## HgPb3S4 (space group Pm-3m, #221)
PET-OMat-S (machine-learned potential) results
volume: 26 Å³/atom

## Ni2Al5 (space group R-3m, #166)
EAM (force field) results
shear modulus (Hill average): 49.37 GPa
Young's modulus (Hill average): 129.8 GPa
elastic constant C11: 183.6 GPa
elastic constant C12: 81.91 GPa
elastic constant C13: 76.71 GPa
elastic constant C33: 211.6 GPa

## hcp Ag (space group P63/mmc), (10-10) surface, 12.4 Å film
DFT-PBEsol results
work function: 4.5 eV
expt.: Ag (Fm-3m): work function 4.6 eV

## BiSbS3 (space group P21/m), sheet, 1 layer
SevenNet-0+D3(BJ) (machine-learned potential) results
cleavage energy: 0.4 J/m2

## TaWMo3P5 (space group P3m1, #156), Se_P defect (site 5 of 5), 20% Se
DFT (LDA) results
lattice constant a: 3.235 Å
lattice constant c: 16.16 Å
mean distance from the doped site to its 6 nearest neighbours: 2.573 Å
change in volume per atom: 2.570 %

## CuAl3 (space group R-3m, #166), (010) surface plane, 5.6 Å film
DFT-r2SCAN results
remark: doubtful
density of states within about 0.2 eV of the Fermi level: 0.359 states/eV per atom

## HfZr3O8 (space group P-4m2), Nb substituting for Zr (site 1 of 2), 1 in 12
r2SCAN+D3(BJ) results
net spin moment of the cell: 1 μB
largest spin moment on one atom: 0.466 μB

## ordered Sn0.375Ge0.625S0.375Se0.625 (space group Pm, #6), two-dimensional (2D) nanosheet, 1 layer
HSE06@PBE results
remark: doubtful
ionization energy: 4.9 eV

## chalcopyrite MgSiP2 (space group I-42d), neutral Si vacancy, 32-atom cell, from the pure elements
DFT-PBEsol results
formation energy: 3.8 eV

## ordered Mg0.25Cd0.25Zn0.5S (space group P3m1, #156), (11-20) surface plane, 5.9 Å film
DFT-PBEsol results
surface energy: 0.5 J/m2

## pyrite-type HAlO2, (001) surface plane, 11.9 Å film
DFT-PBE results
remark: doubtful: it includes the strain energy of another functional's geometry
surface energy: 0.7 J/m2
expt.: HAlO2 (boehmite, Cmcm): mean surface energy 0.5 J/m²

## ordered GeS0.25Se0.75 (space group Pm, #6)
rVV10 results
mean distance from Se to its 3 nearest neighbours: 2.625 Å

## Pt6CoNiGe4Si4 (space group Cm, #8)
DFT-PBE results
density: 11.51 g/cm³
mean distance to the nearest neighbour: 2.411 Å
lattice constant a: 11.19 Å
lattice constant b: 7.208 Å
lattice constant c: 8.234 Å
β of the conventional cell: 132.7 °

## Zn2C (space group Pnnm, #58), Co_Zn defect, 1 in 16
DFT-r2SCAN results
density of states within about 0.4 eV of the Fermi level: 0.167 states/eV per atom

## ordered In0.75Ga0.25As0.5Sb0.5 (space group Pmm2, #25)
DFT-PBEsol results
remark: doubtful
elastic Debye temperature: 223.1 K

## face-centered cubic gold
DFT-r2SCAN results
volume: 18 Å³/atom
expt.: volume 16.96 Å³/atom (diffraction)

## ordered AgAl0.5In0.5Te2 (space group C2, #5)
MS2 results
mean electron effective mass: 0.10 m_e

## BiSb3S2Te4 (space group Cm), (010) surface, 8.3 Å film
HSE03 results
electron affinity: 3.9 eV

## AlSb (aluminum antimonide) (space group F-43m, #216)
DFT-r2SCAN results
calculated widest gap near the Fermi level: 1.490 eV
calculated gap between filled and empty levels: 1.490 eV
expt.: band gap 1.6 eV

## C54 titanium digermanide, (001) surface plane, 13.1 Å film
DFT-PBEsol results
density of states within about 0.2 eV of the Fermi level: 0.703 states/eV per atom

## ordered GaTe0.5Se0.5 (space group R3m, #160)
revPBE+D3(BJ) results
formation energy: -0.4 eV/atom

## ordered Hf0.8Zr0.2N (space group Immm, #71)
PET-MAD-S 1.6 (machine-learned potential) results
formation energy: -1.9 eV/atom

## wurtzite aluminum phosphide (space group P63mc, #186), (11-20) surface plane, 7.8 Å film
DFT-PBE results
surface energy: 0.8 J/m2

## Ag3Cd (space group P63/mmc, #194), V_Ag[0] defect, 24-atom cell
r2SCAN+D3(BJ) results
remark: doubtful
density of states within about 0.4 eV of the Fermi level: 0.316 states/eV per atom

## SiCO4 (space group C2221, #20)
DFT-HSE06 results
calculated band gap: 8.4 eV

## MnFe3 (space group P-6m2)
DFT (LDA) results
density of states within about 0.2 eV of the Fermi level: 1.190 states/eV per atom
mean Fermi velocity: 3.322 10⁵ m/s

## TiCoNiAl (space group P4mm, #99), (110) surface plane, 8.3 Å film
PET-OMat-S (machine-learned potential) results
surface energy: 1.6 J/m2

## NaAgCo2O4 (space group C2/m), (010) surface, 4.3 Å film
DFT-PBEsol results
mean distance to the nearest neighbour: 1.928 Å
distance between the film's outermost nuclei: 3.456 Å
shortest distance between two atoms: 1.823 Å

## CdIn (space group P4/nmm, #129), (110) surface plane, 8.9 Å film
PW91 results
density of states within about 0.2 eV of the Fermi level: 0.440 states/eV per atom

## β-indium monoselenide, two-dimensional (2D) nanosheet, 1 layer
r2SCANh+D4 results
calculated band gap: 2.6 eV
expt.: bulk InSe (P63/mmc): band gap 1.28 eV

## InAu7O4 (space group C2/m, #12), V_Au[0] defect (site 4 of 4), 36-atom cell
DFT-PBE results
mean outward shift of the defect site's first shell of neighbours: -0.016 Å
largest shift of a host atom: 0.089 Å

## ordered KAg2Cl2I0.5Br0.5 (space group Pm, #6)
DFT-PBEsol results
formation energy: -0.9 eV/atom